When YNiAs (Cmcm) is calculated with GGA-PBEsol, the mean atomic volume is 17.7 Å³ per atom.
When α-quartz germanium(IV) oxide (#154) is calculated with GGA-PBEsol, the mean atomic volume is 13.6 Å³ per atom. When it is measured, the volume is 13.53 Å³/atom (diffraction).
When RhFeS4 (#14) is calculated with r²SCAN, the mean atomic volume is 14.2 Å³ per atom.
When MnZrGe (#139) is calculated with GGA-PBEsol, the mean atomic volume is 15.9 Å³ per atom.
When SnNi8As2 (#2) is calculated with PET-OMat-S (machine-learned potential), the mean atomic volume is 12.5 Å³ per atom.
When Ru4CuNi2Pt (#99) is calculated with SevenNet-l3i5 (machine-learned potential), the mean atomic volume is 13.2 Å³ per atom.
When PdPtRhTi (#2) is calculated with r²SCAN, the mean atomic volume is 14.5 Å³ per atom.
We ran r2SCAN+D3(BJ) on WTa2Te4S2 (#8) and found that its mean atomic volume is 24.2 Å³ per atom.
We ran GGA-PBEsol on Ga3Y5Ge (#8) and found that its mean atomic volume is 23.7 Å³ per atom.
When Au5Pt (#65) is calculated with GGA-PBEsol, the mean atomic volume is 16.6 Å³ per atom.
We ran MACE-MPA-0+D3(BJ) (machine-learned potential) on Sn2Pt3SeS9 (#8) and found that its mean atomic volume is 20.4 Å³ per atom.
When AlPdAg5 (#1) is calculated with r²SCAN, the mean atomic volume is 16.5 Å³ per atom.